Calculated properties

| Compound | Symmetry | System | Theory | Remark | Calculated band-gap energy [eV] | experiment |
|---|---|---|---|---|---|---|
| half-Heusler LiCdP | F-43m | on the r2SCAN structure | CAM-B3LYP | - | 3.77 | band gap 1.3 eV (half-Heusler) |
| hexagonal lutetium manganite | P6₃cm | - | r2SCANh | - | 2.11 | band gap 1.1 eV (single crystal, onset of optical conductivity) |
| NaGe3P3 | Pmc21 | on the r2SCAN structure | mBJ | - | 1.67 | band gap 2.06 eV (powder, diffuse reflectance) |
| rock-salt europium sulfide | Fm3̄m | - | r2SCAN0 | - | 1.71 | band gap 1.7 eV (NaCl type) |
| delta-erbium(III) sulfide | P2₁/m | on the r2SCAN structure | DD-RSH-CAM | 4f levels left out | 2.67 | band gap 2.58 eV (monoclinic, single crystal) |
| cubic thallium cadmium sulfate | - | - | r2SCANh | - | 5.85 | - |
| rhombohedral boron subphosphide | R3̄m | on the r2SCAN structure | G₀W₀@r2SCAN | - | 3.38 | band gap 3.4 eV (rhombohedral, 298 K, indirect) |
| Na3VB6O13 | P212121 | on the r2SCAN structure | B3LYP | it relaxed far from the starting structure | 5.42 | - |